EAM (force field) gives hcp Mg in P63/mmc (started as hcp) a cell volume per atom of 23 A^3/atom. Experiment gives it a volume of 23.79 Å³/atom (diffraction). SevenNet-0 (machine-learned potential) predicts that BC8 Ge (P = 3 GPa) has a cell volume per atom of 21 A^3/atom. Experiment gives Ge (Fd-3m) at ambient pressure a volume of 22.64 Å³/atom (298 K, diffraction). MACE-MPA-0 (machine-learned potential) predicts that RuB2 in Pmmn (+0.8% biaxial strain in the (001) plane) has a cell volume per atom of 9 A^3/atom. When unstrained RuB2 (Pmmn) is measured, the volume is 8.97 Å³/atom (diffraction). rev-vdW-DF2 predicts that orthorhombic GaAlBN3 in No. 63 has a cell volume per atom of 10 A^3/atom. HSE06@PBE predicts that an ultrathin sheet of WMoS4 (in-plane strain: -1%, biaxial) has a computed direct band gap of 2.354 eV. EAM (force field) predicts that Fe2CoPdNi4 in Pmmm has a bulk modulus B of 151 GPa. DFT (PBEsol) predicts that YInGaN3 in C2/m has a cell volume per atom of 12 A^3/atom. DFT (PBE) predicts that WMoO6 in Pmma (remark: doubtful: the gap is so narrow that the bands may be inverted) has an effective mass of electrons of 0.23 mₑ. CHGNet 0.3.0 (machine-learned potential) gives CuAu-ordered InGaSb2 in P-4m2 a cell volume per atom of 33 A^3/atom. r2SCAN+rVV10 predicts that orthorhombic ScGe2TaO6 in No. 25 has an effective mass of electrons of 0.44 mₑ. WC predicts that rhombohedral LaY in No. 166 has a DOS within ~0.2 eV of EF of 1.291 states/eV per atom and an average Fermi velocity of 3.280 10⁵ m/s. HSEsol predicts that tetragonal Cu2CdTiS4 in No. 121 has a computed energy band gap of 1.7 eV. DFT-LDA gives tetragonal SnSiS4 in No. 115 a computed energy band gap of 1.1 eV. RPBE predicts that trigonal Ge2Al2S5 in No. 164 has a computed energy band gap of 0.0 eV. revPBE gives Nb4C3Al MAX phase a DOS within ~0.4 eV of EF of 0.284 states/eV per atom. r2SCAN meta-GGA predicts that monoclinic In6PNAs2Sb2 in No. 8 has a unit-cell parameter a of 18.49 Å, a lattice constant b of 4.243 Å, a cell length c of 8.609 Å, a ρ_calc of 5.694 g/cm^3, a mean nearest-neighbour (NN) spacing of 2.502 Å and a conventional unit-cell parameter β of 103.2 deg.